formula  symmetry  case  experiment  functional  result
orthorhombic Ag3Hg  Amm2, no. 38  -  -  r2SCAN  net magnetic moment 0.00 μB per atom
orthorhombic BaTi4O9  Pmmn, no. 59  -  -  HSE06  calculated least direct gap 4.69 eV
chalcopyrite MgSnP2  -  (103) slab  -  r²SCAN+rVV10  surface energy 0.97 J/m²
ilmenite-type LiAsO3  R-3, no. 148  -  -  r²SCAN+rVV10  bulk modulus 112 GPa
alpha-GeSe  Pnma, no. 62  (100) slab  ionisation energy 5.12 eV (orthorhombic layered, (100) face, UPS)  r²SCAN+D4  ionization potential 5.01 eV
KBiTeS  P21/c  -  -  HSE06  calculated least direct gap 1.93 eV; calculated band gap with spin-orbit coupling 1.12 eV
orthorhombic CaCdBe(SO4)F4  Amm2, no. 38  -  -  HSE06  calculated band gap 5.86 eV
Mg3In2Cl8  P63/mmc  -  -  r²SCAN+rVV10  mean surface energy of the equilibrium shape 0.16 J/m²; share of the equilibrium shape on its main form of face 59 %; flatness of the equilibrium shape 3.03; elongation of the equilibrium shape 1; formation energy of a 5 nm particle -1.767 eV per atom